Simulation summary

Tl3Al [P-6m2]
functional: r²SCAN
atomic volume: 27.3 A^3/atom

rhombohedral SrPb2Zr2Nb2O12 [R-3m]
functional: SevenNet-0+D3(BJ) (machine-learned potential)
formation energy: -2.61 eV atom⁻¹

Ru3NiSi4 [R3]
functional: GGA-PBEsol
atomic volume: 12.4 A^3/atom

L10 AuAg [P4/mmm], +1.5% uniaxial strain along [100]
functional: PBE+D3(BJ)
near-Fermi-level density of states (DOS, window half-width ≈ 0.2 eV): 0.266 states/eV per atom
⟨vF⟩: 12.56 10⁵ m/s
E_strain: 1.112 meV atom⁻¹
axial stress under uniaxial loading (tensile positive): 1.160 GPa

Li3OCl [Pm-3m], +0.75% biaxial strain in the (111) plane
functional: GW (G₀W₀@PBE)
computed band-gap energy: 7.15 eV

L12 Pt3Ga
functional: RPBE
⟨vF⟩: 3.616 10⁵ m/s

γ-TiAl [P4/mmm], at 6 GPa
functional: GGA-PBEsol
volumetric change: -4.450 %

trigonal ScF3 [P-3m1], at 12 GPa
functional: GGA-PBEsol
remark: without LO-TO splitting
maximum zone-center phonon frequency (no LO-TO splitting): 524 cm^-1
experimental value: ScF3 (Pm-3m) at ambient pressure: highest zone-centre phonon 520 cm⁻¹ (powder, infrared absorption band)